With AM05, we obtain for Al4Sb3Se (Cmmm) (remark: doubtful: it includes the strain energy of another functional's geometry) an enthalpy of formation of -0.1 eV/atom.
Calculations on rhombohedral MoInO₂ (R-3m, No. 166) with PBEsol+DMFT yield a largest screened d-shell local moment in the paramagnetic phase of 0.179 μ_B, a max. instantaneous d moment of 1.668 μ_B and a quasiparticle mass enhancement 1/Z of 1.174.
Calculations on orthorhombic Rh₄AgCu (Amm2, No. 38) with r²SCAN yield a DOS within ~0.2 eV of E_F of 1.587 states/eV per atom, a Voigt–Reuss–Hill shear modulus of 64.83 GPa, an aggregate Young's modulus Y (VRH) of 176.7 GPa, a ν_H of 0.362, an aggregate compressional wave velocity V_P of 5.109 km/s and a v_t (polycrystal) of 2.373 km/s.
With PBEsol, we obtain for SrAl2TiO6 (R32) a reciprocal of the direction-averaged inverse hole effective mass of 1.332 m0.
Calculations on CCl3F3Si (C2/m) (at 1 GPa) with r2SCAN+D3(BJ) (remark: without LO-TO splitting) yield a highest Γ-point phonon frequency of 1204 cm-1.
With BEEF-vdW, we obtain for Ti2Cu4Ni2B (I4/mmm) a cell volume per atom of 12 A^3/atom.
Calculations on In4AlP3SbAs (Cc) (P1 order with 100% unlike pairs) with vdW-DF2 (remark: doubtful: the gap is so narrow that the bands may be inverted) yield a reciprocal of the direction-averaged inverse hole effective mass of 0.056 m0.
Calculations on orthorhombic Al₂B₃As₃Sb₂ (Imm2, No. 44) with SG4 (remark: doubtful: it includes the strain energy of another functional's geometry) yield an enthalpy of formation of 0.2 eV/atom.
With vdW-DF-cx, we obtain for β-MoGe2 (I4/mmm) (-1.5% uniaxial strain along [100]) a cell volume per atom of 15 A^3/atom. In the lab, unstrained MoGe2 (Pnma) shows a volume of 15.65 Å³/atom (diffraction).
Calculations on Y4Au3Zn (P4/mmm) with r2SCAN+SOC yield an enthalpy of formation of -0.8 eV/atom.
With MACE-MPA-0 (machine-learned potential), we obtain for tetragonal MnCo₄Fe₄ (I4/mmm, No. 139) a compression modulus of 126 GPa.
With HSE06, we obtain for trigonal La₂Ni₃ (P-3m1, No. 164) a cell volume per atom of 23 A^3/atom. In the lab, La2Ni3 (Cmce) shows a volume of 19.68 Å³/atom (diffraction).